| crystal | space group | functional | remark | result | experiment |
|---|---|---|---|---|---|
| CdI2-type MgI₂ | - | B3LYP | it relaxed far from the starting structure | calculated least direct gap 5.23 eV | - |
| hambergite (Be₂(BO₃)(OH)) | - | r2SCAN+rVV10 | - | static dielectric constant 4.7 | - |
| siderite (FeCO3) | R-3c | DFT (r2SCAN) | - | isotropic shear modulus 46.6 GPa; isotropic Young's modulus 124 GPa; isotropic Poisson's ratio 0.334; elastic constant C11 227 GPa; elastic constant C12 119 GPa; elastic constant C13 82.2 GPa | shear modulus = 51 GPa (siderite, isotropic polycrystal average), Poisson's ratio = 0.32 (siderite, isotropic polycrystal average), C11 = 229 GPa (by Brillouin spectroscopy), C12 = 112 GPa (by Brillouin spectroscopy), C13 = 75 GPa (by Brillouin spectroscopy); FeCO3 (siderite, R-3c): Young's modulus = 125 GPa (film, 298 K, average, polycrystalline corrosion scale grown on carbon steel, Vickers micro-indentation) |
| α-MoSi₂ | - | OFR2 | - | formation energy -0.45 eV/atom | formation enthalpy = -31.48 kcal/mol (298 K) |
| rhombohedral KIO₃ | #160 | RPBE | it relaxed far from the starting structure | static dielectric constant 8.2 | KIO3 (P1): static permittivity = 16.85 (298 K, at 2 MHz) |
| BaDy₂CuO₅ | #62 | DFT-PBEsol | in its own antiferromagnetic order; 4f moments left out | magnetic moment 0.00 μB/atom | - |
| Ba₃Sr₂Ti₅O₁₅ | #12 | DFT (r2SCAN) | of the electrons alone, at long wavelengths | refractive index 2.43; birefringence 0.00264 | Ba0.6Sr0.4TiO3 (alloy, Pm-3m): refractive index = 2.2 (film, at 790 nm) |
| rocksalt NiO | - | r2SCAN+D4 | - | isotropic shear modulus 102 GPa; isotropic Young's modulus 266 GPa; isotropic Poisson's ratio 0.302; elastic constant C11 414 GPa; elastic constant C12 129 GPa; elastic constant C13 129 GPa | shear modulus = 84 GPa (298 K, fully dense), Young's modulus = 231.9 GPa (single crystal, 298 K), Poisson's ratio = 0.28 (single crystal, 298 K), C11 = 334 GPa (read from graph), C12 = 125 GPa (NaCl-type, 296 K) |
| K₂WO₄ | #12 | HSE06+D3 | - | volume 17.7 Å³/atom | volume = 18.36 Å³/atom (diffraction) |
| Bi4Ge3O12 | I-43d | optB86b-vdW | - | isotropic shear modulus 43.0 GPa; isotropic Young's modulus 103 GPa; isotropic Poisson's ratio 0.202; elastic constant C11 120 GPa; elastic constant C12 27.1 GPa; elastic constant C13 27.1 GPa | C11 = 115.8 GPa (single crystal, 298 K), C12 = 27 GPa (single crystal, 298 K) |
| chalcopyrite CuGaS₂ | - | r2SCAN+D4, under hydrostatic pressure | - | bulk modulus 89 GPa | bulk modulus = 96 GPa (chalcopyrite) |
| Cd2SnO4 | Pbam | DFT (r2SCAN) | - | cohesive energy 3.94 eV per atom | - |